Relaxed structures from a DFT study of Se on Si's site in Si (Fd-3m); neutral

They can include metastable forms, forms that only their symmetry keeps from distorting, and reference structures, such as a clean host or a free molecule. Many lattices were held, and may come from another functional.

A supercell with the defect (1 Se and 63 Si atoms), relaxed in r2SCAN:
64
Lattice="0 0 10.8796 0 -10.8796 0 10.8796 0 0" pbc="T T T"
Se 0.68 -10.2 0.679
Si 6.12 -10.2 0.679
Si 3.415 -7.465 0.694
Si 8.824 -7.465 0.664
Si 0.68 -4.76 0.679
Si 6.12 -4.76 0.679
Si 3.415 -2.056 0.664
Si 8.824 -2.056 0.694
Si 4.765 -8.837 2.042
Si 2.043 -6.115 2.042
Si 7.478 -6.119 2.04
Si 4.761 -3.402 2.04
Si 10.196 -3.405 2.042
Si 7.475 -0.684 2.042
Si 10.091 -8.732 2.147
Si 2.148 -0.789 2.147
Si 3.415 -10.185 3.414
Si 8.824 -10.215 3.414
Si 0.695 -7.465 3.414
Si 6.124 -7.479 3.4
Si 3.401 -4.756 3.4
Si 8.839 -4.764 3.4
Si 0.665 -2.056 3.414
Si 6.116 -2.041 3.4
Si 2.043 -8.837 4.764
Si 7.478 -8.839 4.76
Si 4.759 -6.121 4.758
Si 10.198 -6.119 4.76
Si 2.041 -3.402 4.76
Si 7.481 -3.399 4.758
Si 4.761 -0.682 4.76
Si 10.196 -0.684 4.764
Si 0.68 -10.2 6.119
Si 6.12 -10.2 6.119
Si 3.401 -7.479 6.123
Si 8.839 -7.479 6.115
Si 0.68 -4.76 6.119
Si 6.12 -4.76 6.119
Si 3.401 -2.041 6.115
Si 8.839 -2.041 6.122
Si 4.761 -8.839 7.477
Si 10.196 -8.837 7.474
Si 2.041 -6.119 7.477
Si 7.481 -6.121 7.48
Si 4.759 -3.399 7.48
Si 10.199 -3.402 7.477
Si 2.043 -0.684 7.474
Si 7.478 -0.682 7.477
Si 3.415 -10.215 8.823
Si 8.824 -10.185 8.823
Si 0.665 -7.465 8.823
Si 6.116 -7.479 8.838
Si 3.401 -4.764 8.838
Si 8.839 -4.757 8.838
Si 0.695 -2.056 8.823
Si 6.123 -2.041 8.838
Si 2.148 -8.732 10.09
Si 10.091 -0.789 10.09
Si 7.475 -8.837 10.195
Si 4.761 -6.119 10.197
Si 10.196 -6.115 10.195
Si 2.043 -3.405 10.195
Si 7.478 -3.402 10.197
Si 4.765 -0.684 10.195

A supercell with the defect (1 Se and 215 Si atoms), relaxed in r2SCAN:
216
Lattice="0 0 16.3194 0 -16.3194 0 16.3194 0 0" pbc="T T T"
Se 0.683 -15.643 0.677
Si 6.121 -15.637 0.682
Si 11.555 -15.64 0.679
Si 3.421 -12.893 0.696
Si 8.839 -12.919 0.68
Si 14.27 -12.911 0.656
Si 0.681 -10.195 0.679
Si 6.13 -10.193 0.679
Si 11.559 -10.199 0.675
Si 3.4 -7.48 0.68
Si 8.841 -7.481 0.68
Si 14.279 -7.479 0.68
Si 0.678 -4.761 0.682
Si 6.124 -4.764 0.68
Si 11.553 -4.77 0.679
Si 3.412 -2.052 0.672
Si 14.253 -2.062 0.696
Si 8.84 -2.04 0.68
Si 4.764 -14.274 2.046
Si 10.197 -14.279 2.04
Si 7.483 -11.557 2.041
Si 12.92 -11.56 2.041
Si 2.045 -11.547 2.043
Si 4.763 -8.837 2.039
Si 10.2 -8.84 2.04
Si 15.639 -8.837 2.04
Si 2.039 -6.121 2.041
Si 7.483 -6.123 2.043
Si 12.917 -6.123 2.041
Si 4.764 -3.404 2.043
Si 10.197 -3.403 2.039
Si 15.634 -3.404 2.046
Si 7.481 -0.679 2.041
Si 12.907 -0.685 2.043
Si 15.554 -14.194 2.126
Si 2.15 -0.79 2.18
Si 14.27 -15.664 3.409
Si 3.421 -15.623 3.426
Si 8.839 -15.64 3.4
Si 0.704 -12.91 3.409
Si 6.126 -12.916 3.403
Si 11.562 -12.922 3.397
Si 3.405 -10.194 3.403
Si 8.841 -10.2 3.399
Si 14.282 -10.202 3.397
Si 0.68 -7.479 3.4
Si 6.121 -7.48 3.4
Si 11.56 -7.481 3.399
Si 3.398 -4.761 3.399
Si 8.84 -4.761 3.4
Si 14.276 -4.766 3.403
Si 0.664 -2.061 3.426
Si 6.121 -2.038 3.399
Si 11.554 -2.045 3.403
Si 2.045 -14.276 4.772
Si 7.483 -14.278 4.762
Si 12.92 -14.279 4.76
Si 4.761 -11.559 4.76
Si 10.201 -11.56 4.759
Si 15.639 -11.56 4.76
Si 2.041 -8.836 4.761
Si 7.481 -8.84 4.76
Si 12.92 -8.841 4.759
Si 4.76 -6.12 4.76
Si 10.2 -6.121 4.76
Si 15.638 -6.122 4.762
Si 2.04 -3.41 4.768
Si 7.48 -3.399 4.76
Si 12.919 -3.401 4.76
Si 4.77 -0.68 4.768
Si 10.196 -0.681 4.761
Si 15.637 -0.685 4.772
Si 0.681 -15.64 6.124
Si 6.13 -15.64 6.127
Si 11.559 -15.645 6.12
Si 3.405 -12.917 6.126
Si 8.841 -12.92 6.119
Si 14.282 -12.922 6.118
Si 0.685 -10.199 6.12
Si 6.123 -10.2 6.12
Si 11.562 -10.202 6.118
Si 3.4 -7.479 6.122
Si 8.84 -7.48 6.12
Si 14.28 -7.481 6.119
Si 0.681 -4.77 6.127
Si 6.12 -4.76 6.119
Si 11.56 -4.763 6.12
Si 3.399 -2.039 6.117
Si 8.839 -2.04 6.122
Si 14.277 -2.045 6.125
Si 4.763 -14.28 7.483
Si 10.2 -14.279 7.479
Si 15.639 -14.279 7.483
Si 2.041 -11.558 7.483
Si 7.481 -11.559 7.48
Si 12.92 -11.56 7.478
Si 4.761 -8.84 7.48
Si 10.2 -8.84 7.479
Si 15.639 -8.84 7.479
Si 2.039 -6.123 7.485
Si 7.479 -6.119 7.48
Si 12.919 -6.121 7.48
Si 4.759 -3.399 7.479
Si 10.2 -3.401 7.48
Si 15.64 -3.403 7.482
Si 2.041 -0.681 7.481
Si 7.483 -0.679 7.485
Si 12.918 -0.681 7.483
Si 3.4 -15.64 8.839
Si 8.841 -15.639 8.838
Si 14.279 -15.64 8.84
Si 0.68 -12.919 8.84
Si 6.121 -12.919 8.839
Si 11.56 -12.92 8.838
Si 3.4 -10.198 8.841
Si 8.84 -10.2 8.839
Si 14.28 -10.2 8.838
Si 0.68 -7.481 8.838
Si 6.12 -7.48 8.84
Si 11.56 -7.48 8.839
Si 3.4 -4.76 8.84
Si 8.84 -4.76 8.84
Si 14.279 -4.761 8.839
Si 0.68 -2.04 8.839
Si 6.12 -2.04 8.84
Si 11.558 -2.041 8.841
Si 2.039 -14.279 10.198
Si 7.483 -14.277 10.197
Si 12.917 -14.278 10.197
Si 4.76 -11.56 10.2
Si 10.2 -11.559 10.198
Si 15.638 -11.557 10.197
Si 2.039 -8.835 10.197
Si 7.479 -8.84 10.2
Si 12.919 -8.84 10.198
Si 4.759 -6.119 10.2
Si 10.2 -6.119 10.2
Si 15.637 -6.123 10.197
Si 2.039 -3.4 10.199
Si 7.479 -3.4 10.2
Si 12.92 -3.4 10.2
Si 4.76 -0.679 10.199
Si 10.194 -0.679 10.197
Si 15.638 -0.679 10.198
Si 11.553 -15.64 11.549
Si 0.681 -10.193 11.549
Si 0.678 -15.637 11.558
Si 6.124 -15.64 11.555
Si 3.398 -12.921 11.558
Si 8.84 -12.919 11.558
Si 14.276 -12.916 11.553
Si 6.12 -10.201 11.56
Si 11.56 -10.2 11.557
Si 3.4 -7.48 11.559
Si 8.84 -7.48 11.559
Si 14.279 -7.48 11.558
Si 0.68 -4.764 11.555
Si 6.12 -4.761 11.559
Si 11.561 -4.76 11.56
Si 3.401 -2.041 11.559
Si 8.84 -2.04 11.559
Si 14.28 -2.039 11.558
Si 4.764 -14.276 12.916
Si 10.197 -14.28 12.916
Si 15.634 -14.274 12.915
Si 2.04 -11.551 12.91
Si 7.48 -11.56 12.92
Si 12.919 -11.559 12.919
Si 4.759 -8.84 12.921
Si 10.2 -8.84 12.919
Si 15.64 -8.837 12.916
Si 2.039 -6.12 12.92
Si 7.479 -6.119 12.92
Si 12.92 -6.12 12.92
Si 4.759 -3.399 12.92
Si 10.2 -3.399 12.921
Si 15.636 -3.404 12.916
Si 2.039 -0.679 12.918
Si 7.48 -0.679 12.92
Si 12.911 -0.68 12.909
Si 3.412 -15.648 14.267
Si 8.84 -15.64 14.279
Si 14.253 -15.623 14.258
Si 0.664 -12.894 14.258
Si 6.121 -12.92 14.281
Si 11.554 -12.917 14.275
Si 3.399 -10.203 14.28
Si 8.839 -10.198 14.279
Si 14.277 -10.194 14.275
Si 0.68 -7.48 14.279
Si 6.12 -7.48 14.279
Si 11.558 -7.479 14.279
Si 3.401 -4.76 14.279
Si 8.84 -4.76 14.279
Si 14.28 -4.761 14.281
Si 0.688 -2.053 14.267
Si 6.12 -2.041 14.279
Si 11.563 -2.039 14.28
Si 2.15 -14.14 15.53
Si 15.5 -0.79 15.53
Si 7.481 -14.279 15.64
Si 12.907 -14.277 15.634
Si 4.77 -11.551 15.639
Si 10.196 -11.558 15.638
Si 15.637 -11.547 15.635
Si 2.041 -8.838 15.638
Si 7.483 -8.834 15.641
Si 12.918 -8.836 15.638
Si 4.76 -6.12 15.64
Si 10.194 -6.123 15.64
Si 15.638 -6.121 15.64
Si 2.039 -3.401 15.641
Si 7.48 -3.4 15.64
Si 12.911 -3.41 15.639
Si 4.761 -0.679 15.641
Si 10.198 -0.681 15.638

A supercell with the defect (1 Se and 63 Si atoms), relaxed in HSE06 with r2SCAN's correction to the forces for the k-mesh:
64
Lattice="0 0 10.8634 0 -10.8634 0 10.8634 0 0" pbc="T T T"
Se 0.683 -10.189 0.675
Si 6.111 -10.185 0.678
Si 3.411 -7.453 0.695
Si 8.814 -7.457 0.661
Si 0.68 -4.754 0.678
Si 6.112 -4.754 0.678
Si 3.41 -2.052 0.663
Si 8.811 -2.053 0.695
Si 4.757 -8.822 2.042
Si 2.039 -6.104 2.041
Si 7.468 -6.11 2.038
Si 4.753 -3.395 2.039
Si 10.18 -3.399 2.041
Si 7.462 -0.681 2.041
Si 10.085 -8.727 2.137
Si 2.14 -0.782 2.146
Si 3.411 -10.169 3.41
Si 8.814 -10.202 3.407
Si 0.697 -7.456 3.407
Si 6.116 -7.469 3.395
Si 8.827 -4.758 3.395
Si 3.397 -4.749 3.395
Si 0.663 -2.053 3.41
Si 6.107 -2.039 3.395
Si 2.039 -8.822 4.76
Si 7.468 -8.825 4.754
Si 4.751 -6.111 4.753
Si 10.183 -6.11 4.754
Si 2.037 -3.395 4.755
Si 7.469 -3.393 4.753
Si 4.753 -0.679 4.755
Si 10.18 -0.681 4.76
Si 0.68 -10.185 6.11
Si 6.112 -10.185 6.109
Si 3.397 -7.468 6.114
Si 8.827 -7.469 6.105
Si 0.68 -4.754 6.109
Si 6.111 -4.753 6.11
Si 3.396 -2.038 6.106
Si 8.826 -2.039 6.114
Si 4.753 -8.825 7.469
Si 10.18 -8.822 7.464
Si 2.037 -6.108 7.469
Si 7.468 -6.11 7.47
Si 4.75 -3.392 7.471
Si 10.183 -3.395 7.469
Si 2.039 -0.681 7.465
Si 7.466 -0.679 7.469
Si 3.41 -10.2 8.811
Si 8.811 -10.169 8.81
Si 0.663 -7.453 8.81
Si 6.107 -7.468 8.824
Si 3.396 -4.758 8.825
Si 8.826 -4.749 8.824
Si 0.695 -2.052 8.811
Si 6.115 -2.038 8.825
Si 2.14 -8.718 10.081
Si 10.076 -0.782 10.081
Si 7.462 -8.822 10.182
Si 4.753 -6.108 10.184
Si 10.18 -6.104 10.182
Si 2.039 -3.398 10.183
Si 7.466 -3.395 10.184
Si 4.756 -0.681 10.183

A supercell with the defect (1 Se and 63 Si atoms), relaxed in PBEsol with r2SCAN's correction to the forces for the k-mesh:
64
Lattice="0 0 10.8716 0 -10.8716 0 10.8716 0 0" pbc="T T T"
Se 0.68 -10.193 0.679
Si 6.116 -10.193 0.679
Si 3.414 -7.459 0.697
Si 8.818 -7.459 0.66
Si 0.68 -4.757 0.679
Si 6.116 -4.757 0.679
Si 3.414 -2.055 0.66
Si 8.818 -2.055 0.697
Si 4.762 -8.828 2.043
Si 2.042 -6.108 2.043
Si 7.473 -6.114 2.041
Si 4.756 -3.397 2.041
Si 10.187 -3.403 2.043
Si 7.467 -0.683 2.043
Si 10.086 -8.727 2.144
Si 2.143 -0.784 2.144
Si 3.414 -10.174 3.412
Si 8.818 -10.211 3.412
Si 0.699 -7.459 3.412
Si 6.121 -7.474 3.398
Si 3.4 -4.753 3.398
Si 8.833 -4.762 3.398
Si 0.662 -2.055 3.412
Si 6.112 -2.041 3.398
Si 2.042 -8.828 4.764
Si 7.473 -8.83 4.758
Si 4.754 -6.116 4.756
Si 10.189 -6.114 4.758
Si 2.04 -3.397 4.758
Si 7.475 -3.395 4.756
Si 4.756 -0.681 4.758
Si 10.187 -0.683 4.764
Si 0.68 -10.193 6.114
Si 6.116 -10.193 6.114
Si 3.4 -7.474 6.119
Si 8.833 -7.474 6.11
Si 0.68 -4.757 6.114
Si 6.116 -4.757 6.114
Si 3.4 -2.041 6.11
Si 8.833 -2.041 6.119
Si 4.756 -8.83 7.475
Si 10.187 -8.828 7.468
Si 2.04 -6.114 7.475
Si 7.475 -6.116 7.476
Si 4.754 -3.395 7.476
Si 10.189 -3.397 7.475
Si 2.042 -0.683 7.468
Si 7.473 -0.681 7.475
Si 3.414 -10.211 8.816
Si 8.818 -10.174 8.816
Si 0.662 -7.459 8.816
Si 6.112 -7.474 8.831
Si 3.4 -4.762 8.831
Si 8.833 -4.753 8.831
Si 0.699 -2.055 8.816
Si 6.121 -2.041 8.831
Si 2.143 -8.727 10.088
Si 10.086 -0.784 10.088
Si 7.467 -8.828 10.189
Si 4.756 -6.114 10.191
Si 10.187 -6.108 10.189
Si 2.042 -3.403 10.189
Si 7.473 -3.397 10.191
Si 4.762 -0.683 10.189
